Calculated properties

According to WC, rhombohedral Mn₃Cu₃Se₈ (R3̄m, no. 166) (UUD spin structure) has a magnetic moment of 0.20 μB per atom.
At the vdW-DF-C09 level, cubic CuSn₂ (Fm3̄m, no. 225) shows an aggregate compressional wave velocity VP of 3.297 km s⁻¹, a transverse sound velocity vt of the polycrystalline aggregate of 1.075 km s⁻¹ and a Debye temperature from elastic constants of 129.4 K.
According to r2SCAN, hexagonal Mg₄Nb₂O₉ (P6₃/m, no. 176) has a volume per atom of 11.0 Å³ per atom. Measurements on Mg4Nb2O9 (P-3c1) find a volume of 10.79 Å³/atom (diffraction).
According to r2SCAN, InAl2GaP3Sb (Ima2) has a volume per atom of 23.7 Å³ per atom.
At the MS-PBEl level, HfIrGa5 (P4/mmm) shows a D(E) averaged from about 0.2 eV below to about 0.2 eV above EF of 0.369 states/eV per atom.
At the PBEsol level, tetragonal SrEuHg₄Sn₄ (P4mm, no. 99) shows a density of 9.139 g/cm^3, a mean NN distance of 2.965 Å, a lattice constant a of 4.792 Å, a unit-cell edge length c of 12.00 Å and an average distance from the Hg site to the atoms in its nearest-neighbour shell of 2.884 Å.
At the r2SCAN level, tetragonal Zr₈Cu₂FeNi (P422, no. 89) (under +5.4% shear between [001] and [110]) shows a D(E) averaged from about 0.4 eV below to about 0.4 eV above EF of 1.156 states/eV per atom, a strain energy Es of 4.067 meV per atom and a tangential stress of 1.329 GPa.
According to LDA, monoclinic In₂Si₂O₇ (C2/m, no. 12) (remark: doubtful: it includes the strain energy of another functional's geometry) has a ΔEf of -2.55 eV/atom.
According to PBEsol, SrAgAs (I41md) has a transverse sound velocity vt of the polycrystalline aggregate of 2.083 km s⁻¹ and a Debye temperature from elastic constants of 238.1 K. In the lab, SrAgAs (P63/mmc) shows a Debye temperature of 220 K (single crystal, calorimetric, low-temperature Cp/T fit with T^3 and T^5 terms).
According to PBEsol0, orthorhombic Cu₂MgCl₄ (Aem2, no. 39) (remark: doubtful: it includes the strain energy of another functional's geometry) has a configurational energy (I4̄2m ordering taken as zero) of 21.94 meV per atom.
At the PBEsol level, orthorhombic Pb₂SeS₃ (Pmc2₁, no. 26) shows a computed electronic band gap of 0.00 eV.
At the r2SCAN+D3(BJ) level, C4H8N3O4P (P1) (at 4.5 GPa) (remark: doubtful) shows a harmonic mean of the directional hole effective masses of 3.208 m_e.
According to r2SCAN, Pb2SnTiO6 (P4/mmm) has a strong-absorption onset (α = 10 μm⁻¹) of 3.570 eV, a reflectivity at 589 nm of 20.94 %, an index of refraction at 589 nm of 2.687, an imaginary part of the refractive index at 589 nm of 0.000, an index of refraction at 193 nm of 2.596 and an imaginary part of the refractive index at 193 nm of 1.510.
According to PBEsol, cubic Mn₄N (Pm3̄m, no. 221) (+1.5% isotropic strain within the (110) plane) (remark: doubtful: the run may have ended in a false, metastable or unconverged electronic or spin state) has a D(E) averaged from about 0.2 eV below to about 0.2 eV above EF of 0.989 states/eV per atom, a spin polarization near EF of 57.83 %, a maximum local spin moment of 3.139 Bohr magnetons, an E_MCA (positive: easy axis, negative: easy plane) of 0.021 meV per atom, a magneto-crystalline anisotropy energy (MAE) per volume (positive values favour an easy axis) of 0.327 MJ/m³ and an orbital contribution to the magnetic moment of the most magnetic element of 0.024 Bohr magnetons. As measured, Mn4N (Pm-3m) has a magnetic anisotropy constant of 0.11 MJ/m³ (uniaxial, perpendicular easy axis, 10 nm epitaxial film on SrTiO3). As measured, unstrained Mn4N (perovskite type, Pm-3m) has an ordered moment of 0.9 μB (for Mn, Mn(f) site, antiparallel to Mn(e)).
At the HSE06 level, monoclinic Cu₅Au₅Sn₂ (P2, no. 3) shows a computed electronic band gap of 0.00 eV.
According to evGW0@r2SCAN, hexagonal K₄Na₂SbBi (P6̄m2, no. 187) (uniaxial strain ε = -3.6% along [11̄00]) has a computed electronic band gap of 0.83 eV.